Calculated properties

At the LC-ωPBE level, Al2NP in R3m shows a volume per atom of 15 Å^3/atom.
At the DFT-r2SCAN level, La8P3NS3 in R-3m ((10-10) biaxial strain, ε = +2%) shows a volume per atom of 28 Å^3/atom.
According to DFT-PBEsol, 2H-SiC in P63mc (started as wurtzite) has a volume per atom of 10 Å^3/atom. In experiments on SiC (P63mc), the volume is 10.34 Å³/atom (diffraction).
At the PET-OMat-S (machine-learned potential) level, La4Co3Zn in Pmm2 (remark: doubtful: it relaxed to a cell whose proportions differ from the given one's by over 8%) shows a volume per atom of 24 Å^3/atom.
At the PET-OMat-S (machine-learned potential) level, RhAgNiAl5 in P3m1 (at 6 gigapascals) shows a volume per atom of 15 Å^3/atom.
At the BEEF-vdW level, WZnGa2 in I-4m2 shows a volume per atom of 15 Å^3/atom.
At the PET-MAD-S 1.6 (machine-learned potential) level, Ti6ZnSn in P4/mmm shows a volume per atom of 17 Å^3/atom.
At the MACE-MPA-0 (machine-learned potential) level, La2FeRhGe4 in Amm2 shows a volume per atom of 20 Å^3/atom.